Computed values

Q: What does EAM (force field) give for TiTaNi4 (F-43m) (remark: without LO-TO splitting)?
A: The highest optical phonon frequency at Γ is 415 cm^-1.

Q: What does SevenNet-l3i5 (machine-learned potential) give for KTlBr2 (potassium thallium bromide) (#164) (remark: without LO-TO splitting)?
A: The highest optical phonon frequency at Γ is 110 cm^-1.

Q: What does GFN1-xTB (tight binding) give for AlB3N2As2 (#156) (remark: without LO-TO splitting)?
A: The highest optical phonon frequency at Γ is 838 cm^-1.

Q: What does SevenNet-0 (machine-learned potential) give for Sr2TiNbO6 (strontium titanium niobium oxide) (#87) (remark: without LO-TO splitting)?
A: The highest optical phonon frequency at Γ is 670 cm^-1.

Q: What does PET-OMat-S (machine-learned potential) give for ordered AlAs0.5Sb0.5 (#160) (shear strain of +1.2% between the [0001] and [1-100] directions) (remark: without LO-TO splitting)?
A: The highest optical phonon frequency at Γ is 349 cm^-1.

Task: estimate the PET-MAD-S 1.6 (machine-learned potential) result for Al2ScIn3N6 (C2) (remark: without LO-TO splitting).
Answer: highest optical phonon frequency at Γ 693 cm^-1

Task: estimate the optB88-vdW result for titanium monosilicide (#65) (biaxial ε_∥ = +4.5%, (001) plane) (remark: without LO-TO splitting).
Answer: highest optical phonon frequency at Γ 336 cm^-1

Q: What does MACE-MPA-0 (machine-learned potential) give for PtCuAl4 intermetallic (#123) (remark: without LO-TO splitting)?
A: The highest optical phonon frequency at Γ is 335 cm^-1.

Task: estimate the PBE result for ScYN2 (scandium yttrium nitride) (#123) (remark: without LO-TO splitting).
Answer: highest optical phonon frequency at Γ 512 cm^-1

Q: What does Stillinger-Weber (force field) give for a sheet of Mo2SeS3 (+1.6% biaxial strain in its plane) (remark: without LO-TO splitting)?
A: The highest optical phonon frequency at Γ is 498 cm^-1.

Q: What does PBE give for VW (Cmmm) (remark: without LO-TO splitting)?
A: The highest optical phonon frequency at Γ is 273 cm^-1.

In the lab, NbP (non-centrosymmetric body-centred tetragonal (NbAs type), I41md) shows a highest zone-centre phonon of 389.2 cm⁻¹ (single crystal, 300 K, polarized micro-Raman).
Q: What does PBEsol give for niobium phosphide (#187) (remark: without LO-TO splitting)?
A: The highest optical phonon frequency at Γ is 369 cm^-1.

Q: What does LDA give for ordered Cd0.5Hg0.5Br2 (#115) (remark: without LO-TO splitting)?
A: The highest optical phonon frequency at Γ is 198 cm^-1.

Task: estimate the PBE+D3(BJ) result for ZrPCl (#156) (remark: without LO-TO splitting).
Answer: highest optical phonon frequency at Γ 358 cm^-1

Experiment gives Si0.5Ge0.5 (diamond-type random alloy, Fd-3m) a highest zone-centre phonon of 490 cm⁻¹ (film, 300 K, Raman scattering).
Task: estimate the Tersoff (force field) result for zinc blende Si0.5Ge0.5 (#216) (under uniaxial strain of +2% in the [111] direction) (remark: without LO-TO splitting).
Answer: highest optical phonon frequency at Γ 443 cm^-1

Q: What does MACE-MPA-0+D3(BJ) (machine-learned potential) give for LiBiZr2O6 (lithium bismuth zirconium oxide) (#123) (remark: without LO-TO splitting)?
A: The highest optical phonon frequency at Γ is 791 cm^-1.

Q: What does PBE give for HfTaC2 (hafnium tantalum carbide) (#123) (remark: without LO-TO splitting)?
A: The highest optical phonon frequency at Γ is 628 cm^-1.

Q: What does GFN1-xTB (tight binding) give for ordered Ge0.9Si0.1 (#119) (shear strain of +1.5% between the [100] and [001] directions) (remark: without LO-TO splitting)?
A: The highest optical phonon frequency at Γ is 314 cm^-1.

Task: estimate the PBEsol result for Mg2CdCaSe4 (magnesium cadmium calcium selenide) (#8) (remark: without LO-TO splitting).
Answer: highest optical phonon frequency at Γ 287 cm^-1

Task: estimate the PBE result for In2BPSb2 (#156) (remark: without LO-TO splitting).
Answer: highest optical phonon frequency at Γ 496 cm^-1

Q: What does PBEsol give for In8O8STe3 (#123) (remark: without LO-TO splitting)?
A: The highest optical phonon frequency at Γ is 579 cm^-1.

In the lab, unstrained FeSi (cubic B20, P213) shows a highest zone-centre phonon of 454 cm⁻¹ (single crystal, 4 K, far-infrared reflectivity).
Q: What does SevenNet-0 (machine-learned potential) give for epsilon-iron monosilicide (-4.5% [111] uniaxial strain, lateral dimensions fixed) (remark: without LO-TO splitting)?
A: The highest optical phonon frequency at Γ is 439 cm^-1.

Q: What does LDA give for a two-dimensional (2D) nanosheet of indium(III) sulfide (remark: without LO-TO splitting)?
A: The highest optical phonon frequency at Γ is 298 cm^-1.

Q: What does PET-OMAD-S (machine-learned potential) give for AlSn intermetallic (#187) (remark: without LO-TO splitting)?
A: The highest optical phonon frequency at Γ is 227 cm^-1.

Task: estimate the PET-OMat-S (machine-learned potential) result for PbSnSe2 (lead tin selenide) (#166) (remark: without LO-TO splitting).
Answer: highest optical phonon frequency at Γ 136 cm^-1

Task: estimate the PBE result for strontium cerate (#156) (remark: without LO-TO splitting).
Answer: highest optical phonon frequency at Γ 497 cm^-1

Q: What does PBE+D3(BJ) give for tin(IV) chloride (#15) (remark: without LO-TO splitting)?
A: The highest optical phonon frequency at Γ is 354 cm^-1.

Task: estimate the LDA result for ordered Sn0.5Ge0.5O (#129) (biaxial ε_∥ = -3%, (001) plane) (remark: without LO-TO splitting).
Answer: highest optical phonon frequency at Γ 581 cm^-1

In the lab, unstrained SiS2 (bulk chain structure of edge-sharing tetrahedra, Ibam) shows a highest zone-centre phonon of 630 cm⁻¹ (Raman).
Task: estimate the PBEsol result for tetragonal silicon disulfide (keeping the GeS2 lattice) (remark: without LO-TO splitting).
Answer: highest optical phonon frequency at Γ 520 cm^-1

Measurements on unstrained CuI (zinc blende (gamma), F-43m) find a highest zone-centre phonon of 133.3 cm⁻¹ (single crystal, 10 K, first-order Raman scattering).
Task: estimate the PBEsol result for zinc blende copper iodide (-2.25% biaxial strain parallel to (111), zero out-of-plane strain) (remark: without LO-TO splitting).
Answer: highest optical phonon frequency at Γ 164 cm^-1

Task: estimate the GFN1-xTB (tight binding) result for WV3C4 (tungsten vanadium carbide) (#164) (remark: without LO-TO splitting).
Answer: highest optical phonon frequency at Γ 582 cm^-1

Task: estimate the MACE-MPA-0 (machine-learned potential) result for SiGe5P8 (Pm) (remark: without LO-TO splitting).
Answer: highest optical phonon frequency at Γ 452 cm^-1